formula; space group; functional; atomic volume [Å³/atom]; experiment
tetragonal MgCuAs; P4/nmm; r2SCAN; 16.3; volume = 16.31 Å³/atom (diffraction)
trigonal SrCaMgP2; P3m1; r2SCAN; 26.0; -